Simulation summary

PBEsol predicts that Co6Pt2FeNi in Amm2, No. 38 has a total magnetic moment per atom of 1.39 Bohr magnetons per atom.
WC gives TiCoNiAl in P4_222, No. 93 (remark: doubtful: it includes the strain energy of another functional's geometry) a ΔE vs. F-43m order of 79.82 meV/atom.
sX-LDA predicts that KTlCdSnS4 in I222, No. 23 has a theoretical band gap E_g of 2.83 eV.
r2SCAN predicts that Ag3Zn2F7 in I4/mmm, No. 139 (at 4 gigapascals) has a conduction-band effective mass of 0.43 m_0.
DSH predicts that ordered SrSe0.25Te0.75 in Cmmm, No. 65 (+2.4% [100] uniaxial strain, lateral dimensions fixed) has a theoretical band gap E_g of 2.95 eV.
LDA predicts that MnCoB2 in Pmc2_1, No. 26 has a mean density of states in a window of roughly ±0.2 eV centred on E_F of 0.879 states/eV per atom, a DOS spin polarization near E_F of -7.38 %, a maximum atom-resolved spin moment of 1.188 μB, a MAE (positive for easy axis) of 0.003 meV/atom, an E_MCA/V (easy axis positive) of 0.072 MJ/m³ and an orbital magnetic moment of the most magnetic element of 0.011 μB.
PBEsol predicts that Cs6BiSbS6 in R3m has a conduction-band effective mass of 0.69 m_0.
PBEsol gives CdZn6Se7 in R3m, No. 160 (+1.5% (0001) biaxial strain) a theoretical E_g^dir of 0.850 eV.
r2SCAN+D3(BJ) gives GeS2 in P2_1/c, No. 14 (cell parameters taken from SiS2) a hole effective mass m_h* harmonically averaged over directions of 0.735 m_0.
PBEsol gives ZnAuSb in P6_3mc, No. 186 (+1.5% (0001) biaxial strain) (remark: doubtful) a strain energy of 0.904 meV/atom.
r2SCAN gives Zr2Ti2S7Se in Cm, No. 8 (remark: doubtful: the gap is so narrow that the bands may be inverted) a hole effective mass m_h* harmonically averaged over directions of 0.585 m_0.
PBEsol gives V2CrRu9 in P4/mmm, No. 123 a lowest zone-center optical phonon frequency (negative if imaginary) of 96.24 cm⁻¹.
OFR2 predicts that TaNb6MoC4 in P3m1, No. 156 (remark: doubtful: it includes the strain energy of another functional's geometry) has a formation energy from the elements of -0.56 eV per atom.
HSE06 gives UH2O4 in Cmce (+1% biaxial strain in the (100) plane) (remark: doubtful) a conduction-band effective mass of 3.91 m_0.
PBEsol gives IrCu2Ni in I4/mmm, No. 139 (-0.8% (100) biaxial strain) a mean density of states in a window of roughly ±0.2 eV centred on E_F of 1.546 states/eV per atom, a ⟨v_F⟩ of 1.838 10⁵ m/s, a DOS spin polarization near E_F of -33.40 %, a maximum atom-resolved spin moment of 0.372 μB, a strain energy of 0.746 meV/atom and a mean biaxial stress (tension positive) of -1.245 GPa.
r2SCAN predicts that Ba4Sn3O10 in I4/mmm has a lattice parameter along the a axis of 4.147 angstrom, a cell length c of 29.84 angstrom, a volumetric mass density of 6.895 g/cm³ and an average nearest-neighbor distance ⟨d_NN⟩ of 2.237 angstrom.
EAM (force field) gives CoPt5 in P4/mmm, No. 123 an elastic stiffness coefficient c44 of 86.25 GPa, a ν (Hill average) of 0.383, a polycrystalline longitudinal sound velocity of 4.241 km s⁻¹, an aggregate shear-wave velocity V_S of 1.844 km s⁻¹ and a Debye temperature Θ_D from the average sound velocity of 255.3 K.
HLE17 predicts that HgZn5S5Se in P3m1 has a hole effective mass m_h* harmonically averaged over directions of 0.650 m_0.
PBEsol gives ScGaO3 in R-3, No. 148 (cell parameters taken from ScAlO3) an average nearest-neighbor distance ⟨d_NN⟩ of 1.930 angstrom and an average distance from the Ga site to its 6 nearest neighbors of 1.921 angstrom.
mBEEF gives RbAgHgTe2 in I-4m2, No. 119 a theoretical band gap E_g of 0.37 eV.
PBEsol predicts that In4AlP3Sb2 in Imm2 (at 2 GPa) has an atomic volume of 26.9 Å³ per atom.
PBEsol predicts that Hf2CrNi in P4/mmm, No. 123 has a mean density of states in a window of roughly ±0.2 eV centred on E_F of 0.980 states/eV per atom, a ⟨v_F⟩ of 3.132 10⁵ m/s, a DOS spin polarization near E_F of -13.58 %, a Hill shear modulus of 55.54 GPa, a polycrystalline Young's modulus (Hill) of 148.7 GPa and an elastic stiffness coefficient c11 of 239.9 GPa.
HSE06 predicts that Pd4In3 in R-3, No. 148 (+2.25% [1-100] uniaxial strain, lateral dimensions fixed) has a mean density of states in a window of roughly ±0.4 eV centred on E_F of 0.290 states/eV per atom, a strain energy of 4.457 meV/atom and a uniaxial stress (tension positive) of 3.441 GPa.
HSE06 predicts that K2NaZrOF5 in I4mm, No. 107 has a theoretical E_g^dir of 6.734 eV.
r2SCAN predicts that Ga3Al2PSb4 in R3m, No. 160 (-2.4% [11-20] uniaxial strain) has a mean density of states in a window of roughly ±0.2 eV centred on E_F of 0.019 states/eV per atom, a strain energy of 4.465 meV/atom and a uniaxial stress (tension positive) of -2.213 GPa.
HSE06 predicts that MnB in I41/amd has a mean density of states in a window of roughly ±0.2 eV centred on E_F of 0.312 states/eV per atom, a DOS spin polarization near E_F of -1.94 % and a maximum atom-resolved spin moment of 2.997 μB.
LDA predicts that K2AuCuTe2 in C2/m, No. 12 has a formation energy from the elements of -0.45 eV per atom.
PET-OMAD-S+D3(BJ) (machine-learned potential) predicts that Ag2HgSnSe4 in Pmn2_1, No. 31 (+2% [010] uniaxial strain) has an atomic volume of 26.4 Å³ per atom. In the lab, unstrained Ag2HgSnSe4 (Pmn21) shows a volume of 27.13 Å³/atom (diffraction).
PBEsol gives SrAg2Te2 in C2/c, No. 15 a formation energy from the elements of -0.63 eV per atom.
r2SCAN predicts that Sc2CoGa2 in Amm2, No. 38 has a volumetric mass density of 5.617 g/cm³, an average nearest-neighbor distance ⟨d_NN⟩ of 2.546 angstrom, a lattice parameter along the a axis of 3.232 angstrom, a b-axis length of 4.153 angstrom, a cell length c of 12.70 angstrom and an average distance from the Co site to its 9 nearest neighbors of 2.651 angstrom.
MACE-MPA-0 (machine-learned potential) gives rock-salt GeSe in Fm-3m, No. 225 an atomic volume of 22.7 Å³ per atom. When GeSe (Pnma) is measured, the volume is 22.91 Å³/atom (diffraction).
r2SCAN gives BaPb2Te3 in P-3m1, No. 164 a hole effective mass m_h* harmonically averaged over directions of 0.415 m_0.